Computed values

* Cr5B4 (space group P42/mmc): GGA-PBEsol compression modulus 314 GPa
* RuW2Se4 (space group P-1): r²SCAN+rVV10 compression modulus 57 GPa
* rutile CrO2: r²SCAN compression modulus 255 GPa [measured: bulk modulus 235 GPa (powder, high-pressure X-ray diffraction)]
* Zr2AuC (space group P63/mmc): r²SCAN compression modulus 154 GPa
* Gd3RuO7 (space group Cmcm): r²SCAN+rVV10 compression modulus 151 GPa
* V5Ni2Ru (space group Pmm2): r²SCAN compression modulus 222 GPa
* Cu3Ni2TaO6 (space group C2/m): r²SCAN+U compression modulus 148 GPa
* TaVO4 (space group P-421m): r²SCAN+rVV10 compression modulus 238 GPa
* Li6PuZr2N6 (space group P-31m): r²SCAN compression modulus 135 GPa
* Ti4CoGa (space group P4/mcc), NSP calculation: r²SCAN compression modulus 131 GPa
* HgZnSnGeP4 (space group I-4): r²SCAN+rVV10 compression modulus 78 GPa
* Cs15KLi16Co7O28(CO4) (space group P1): r²SCAN+U compression modulus 42 GPa
* SiTe2 (space group Fdd2): r²SCAN+rVV10 compression modulus 19 GPa
* Cs3Ga2SiAsTe5 (space group P-1): r²SCAN+rVV10 compression modulus 14 GPa
* Mg4SnGe11Se24 (space group P312): r²SCAN compression modulus 25 GPa
* SrLa3Ta2V2O12 (space group P1): r²SCAN compression modulus 160 GPa
* MgCu2Si2 (space group I4/mmm): GGA-PBEsol compression modulus 109 GPa
* Li2SrGeO4 (space group I-42m): r²SCAN compression modulus 91 GPa
* NaGe10MoTe8Se4 (space group P3m1): r²SCAN+rVV10 compression modulus 39 GPa
* MnB2 (space group Pnma): r²SCAN compression modulus 296 GPa [measured: MnB2 (P6/mmm): bulk modulus 169.9 GPa (powder, X-ray diffraction in a diamond anvil cell)]
* CsGaAs4 (space group Pnma): r²SCAN+rVV10 compression modulus 37 GPa
* Zn3BeS4 (space group I-42m): r²SCAN+rVV10 compression modulus 85 GPa
* ZnAl2SiN4 (space group I-42m): r²SCAN compression modulus 214 GPa
* GaAs2O6 (space group P63): r²SCAN compression modulus 56 GPa